Calculations on germanium(II) oxide (GeO) (space group P4/nmm) (at 0.5 GPa) with HSEsol yield a calculated minimum direct band gap of 2.622 eV.
With DFT-r2SCAN, we obtain for antifluorite cuprous telluride a calculated minimum direct band gap of 0.288 eV.
Calculations on Mg4SeTe3 (space group P-4m2) with HSE06@PBE yield a calculated minimum direct band gap of 2.992 eV.
With DFT-HSE06, we obtain for Cu2 Hg1 S4 Si1 (space group I-4) (on the lattice of Cu2HgSiSe4) (remark: doubtful: the step to a band edge, which was taken from another method's bands, may not hold here) a calculated minimum direct band gap of 1.351 eV.
With PBE0@PBE, we obtain for HfZr2GeO8 (space group Amm2) a calculated minimum direct band gap of 5.007 eV.
Calculations on Ni2P2S3Se3 (space group R3) with DFT-r2SCAN yield a calculated minimum direct band gap of 1.411 eV.
As measured, ZnGeN2 (Pna21) has a band gap of 3.4 eV (beta-NaFeO2-type orthorhombic, powder, UV-vis diffuse reflectance). With HSE06@PBE, we obtain for orthorhombic ZnGeN2 (space group Pna21) a calculated minimum direct band gap of 2.995 eV.
Calculations on Ga1 O6 Sc3 (space group R3) with optB88-vdW yield a calculated minimum direct band gap of 4.454 eV.
In the lab, unstrained Se (β, P21/c) shows a band gap of 1.74 eV. With HSE06@PBE, we obtain for selenium (Se) (space group P21/c) (-1.5% biaxial strain in the (001) plane, other dimensions held) a calculated minimum direct band gap of 1.909 eV.
In experiments on unstrained MgF2 (P42/mnm), the band gap is 12.4 eV (reflectance). Calculations on rutile magnesium fluoride (-1% biaxial strain in the (001) plane) with HSE06@PBE yield a calculated minimum direct band gap of 9.405 eV.
With DFT-HSE06, we obtain for Pb3ZrTi2O9 (space group Cmmm) (at 5 GPa) a calculated minimum direct band gap of 3.295 eV.
With DFT-PBE, we obtain for Ba1 O6 Sr1 Zr2 (space group Fm-3m) a calculated minimum direct band gap of 3.235 eV.